DFT results

## NbSiC2 in R3m, (11-20) surface plane, slab thickness = 6.4 Å
AM05 results
remark: doubtful: the gap is so narrow that the bands may be crossed or inverted
calculated direct gap E_g,dir: 0.232 eV

## marcasite-type RuP2 in Pnnm, (100) surface, 10.2 Å film
PBEsol results
E_vac − E_F: 5.0 eV

## CaCo2As2 in I4/mmm, (100) surface, 8.0 Å film
PBE results
E_vac − E_F: 4.2 eV

## MoSeTe in P-6m2, Bi substituting for Se, 1 in 8
rev-vdW-DF2 results
a-axis length: 3.449 Å
length of lattice vector c: 13.37 Å
mean dopant–neighbour distance over the 3 closest atoms: 2.837 Å
change in cell volume per atom: 0.704 %

## In4TeSeS2 in P3m1, neutral In-on-Se antisite, 32-atom cell, from the pure elements
vdW-DF-C09 results
remark: doubtful: it includes the strain energy of another functional's geometry
formation energy: 2.6 eV

## titanium orthosilicate in Cmmm, (010) surface plane, slab thickness = 15.9 Å
PBE results
average nearest-neighbor distance ⟨d_NN⟩: 1.830 Å
extent of the slab's atomic coordinates along the surface normal: 15.13 Å
shortest interatomic distance: 1.710 Å

## Ta2Se in P4/nmm, (100) surface plane, slab thickness = 8.4 Å
r2SCAN results
remark: doubtful: it includes the strain energy of another functional's geometry
E_surf: 2.0 J/m2

## half-Heusler TiPtGe, (110) surface plane, slab thickness = 10.5 Å
PET-MAD-S 1.6+D3(BJ) (machine-learned potential) results
E_surf: 2.4 J/m2

## In5GaSb5As in Cm
SevenNet-l3i5+D3(BJ) (machine-learned potential) results
cell volume per atom: 33 Å³/atom

## aluminum nitride, (11-20) surface plane, slab thickness = 9.4 Å
PBE+D3 results
remark: doubtful: it includes the strain energy of another functional's geometry
E_surf: 2.7 J/m2

## Ta2W2Se5Te3 in P3m1, neutral antisite Te on the W sublattice (next to 6 Se), supercell of 36 atoms
optB88-vdW results
D(E) averaged from about 0.4 eV below to about 0.4 eV above E_F: 0.428 states/eV per atom

## Sb2SeTe2, neutral Sb vacancy (next to 6 Te) in a sheet, supercell of 35 atoms
LDA results
remark: doubtful
net μ_spin per cell: 0.000 μ_B
maximum local spin moment: 0.000 μ_B

## InGaAlP3 in P3m1, (11-20) surface plane, slab thickness = 8.0 Å
PBE results
conduction band minimum below the vacuum level: 4.0 eV

## K4ZnP2 in R-3m, Ba substituting for K (10-fold site), 1 in 16
PBEsol results
a-axis length: 5.584 Å
mean dopant–neighbour distance over the 10 closest atoms: 3.638 Å
change in cell volume per atom: -0.005 %

## Si6Sn5Ge in P31m
PBE results
bulk modulus K: 56 GPa

## InMnPCl in R3m, atomically thin sheet, 2 layers thick
rev-vdW-DF2 results
D(E) averaged from about 0.2 eV below to about 0.2 eV above E_F: 0.604 states/eV per atom
spin polarisation of the electronic states near the Fermi level: -50.39 %
maximum local spin moment: 2.787 μ_B

## Sn3TeSe5, atomically thin sheet
revPBE results
remark: doubtful
IP: 5.8 eV

## W3Mo in P2/m, neutral W vacancy (site 2 of 2), supercell of 32 atoms
PBE results
D(E) averaged from about 0.4 eV below to about 0.4 eV above E_F: 0.528 states/eV per atom

## Zr3Ge3N8 in C2, neutral Cu interstitial, 28-atom cell, from the pure elements
PBE results
formation energy: 2.5 eV

## Li4AgCuBi2 in R3m, neutral Ag-on-Cu antisite, 32-atom cell
PBE results
mean outward relaxation of the nearest neighbours around the defect: 0.077 Å
largest atomic shift in the host crystal: 0.113 Å

## Mg4GeSiO8 in Ima2, Cu substituting for Mg (site 1 of 4), 1 in 8
LDA results
maximum local spin moment: 0.597 μ_B

## PbCdSeTe in R3m
LAK results
remark: doubtful: it includes the strain energy of another functional's geometry
E_form: -0.5 eV per atom

## InAlN2 in I-42d, (110) surface, 5.0 Å film
PBE0@PBE results
IP: 6.3 eV

## Al2PAs in P3m1, (11-20) surface plane, slab thickness = 4.0 Å
HSE06@PBE results
conduction band minimum below the vacuum level: 3.4 eV

## hafnium indium carbide MAX phase, O substitutional on C, sublattice concentration 1/8
r2SCAN results
a-axis length: 3.307 Å
length of lattice vector c: 14.68 Å
mean dopant–neighbour distance over the 6 closest atoms: 2.289 Å
change in cell volume per atom: -0.827 %

## BiSbSe2Te in R3m, atomically thin sheet, 1-layer
PBEsol results
remark: doubtful: it includes the strain energy of another functional's geometry
E_form: -0.2 eV per atom

## β-GaSe in P63/mmc, sheet, 1 layer
PBE+D3(BJ) results
energy of cleavage: 0.3 J/m2

## Ni2PAs in P-6m2
PET-OMat-S (machine-learned potential) results
shear modulus (VRH average): 48.26 GPa
VRH-averaged elastic modulus E: 130.8 GPa
C11: 208.8 GPa
C12: 134.2 GPa
C13: 107.8 GPa
C33: 231.5 GPa

## WPb2 in P6222, (0001) surface, 12.6 Å film
PBEsol results
E_surf: 0.6 J/m2

## zinc metastannate in C2/m, (001) surface plane, slab thickness = 12.0 Å
optB86b-vdW+U results
remark: doubtful: it includes the strain energy of another functional's geometry
E_surf: 0.9 J/m2

## 3R-tantalum(IV) sulfide in R3m, atomically thin sheet, 2 layers thick
PBE+D3(BJ) results
energy of cleavage: 0.6 J/m2

## TiO2-II in Pbcn, (001) surface, 4.9 Å film
PBE results
IP: 7.0 eV
measured: TiO2 (P42/mnm): ionisation energy = 7.36 eV (single crystal, (001) face, photoelectron spectroscopy)